PBE+D3(BJ) predicts that the (110) surface of CsKS [F-43m] (5.5 Å film) has a calculated direct band gap of 1.741 eV.

HSE06 gives the (11-20) facet of trigonal SrMg<sub>2</sub>N<sub>2</sub> [P-3m1] (film thickness 5.5 Å) a calculated direct band gap of 0.962 eV.

HSE06@PBE predicts that the (11-20) surface of wurtzite GaSb [P63mc] (6.5 Å film) has a calculated direct band gap of 1.433 eV. Experiment gives GaSb (P63mc) a band gap of 0.84 eV (nanostructure, monochromated valence EELS onset).

PBEsol gives the (110) facet of orthorhombic CsYHgSe<sub>3</sub> [Cmcm] (film thickness 4.1 Å) a calculated direct band gap of 1.961 eV. As measured, bulk CsYHgSe3 (orthorhombic, Cmcm) has a band gap of 2.54 eV (single crystal, (001) face, measured on (001) crystal face).

PBEsol gives the (100) facet of tetragonal In<sub>2</sub>AlSb<sub>3</sub> [I-4m2] (film thickness 4.5 Å) a calculated direct band gap of 1.034 eV.

LDA gives the (11-20) facet of rhombohedral SnGeSTe [R3m] (film thickness 4.1 Å) a calculated direct band gap of 1.251 eV.

HSE06 gives the (100) facet of tetragonal Li<sub>2</sub>MgZrO<sub>4</sub> [I-4m2] (film thickness 8.4 Å) a calculated direct band gap of 5.193 eV.

HSE06+D3(BJ) gives the (110) facet of zinc-blende tin carbide [F-43m] (H-terminated 8.9 Å slab) a calculated direct band gap of 2.693 eV.

HSE06 predicts that a slab model of the (001) surface of zinc tungstate (ZnWO<sub>4</sub>) (thickness of about 7 Å, with substitution of the outermost O by S) has a calculated direct band gap of 2.785 eV.

HSE06@PBE predicts that the (100) surface of Si3C2Ge [C2] (5.0 Å film) has a calculated direct band gap of 0.820 eV.

PBEsol0 predicts that a two-dimensional (2D) nanosheet of rhombohedral bismuth telluride (Bi<sub>2</sub>Te<sub>3</sub>) [R-3m] (3-layer) has a calculated direct band gap of 1.274 eV. In experiments on bulk Bi2Te3 (R-3m), the smallest direct gap is 0.18 eV.

RPBE gives the (111) facet of diamond cubic silicon (H-terminated 15.8 Å slab) a calculated direct band gap of 1.560 eV. When bulk Si (diamond, Fd-3m) is measured, the smallest direct gap is 3.4 eV (approximate).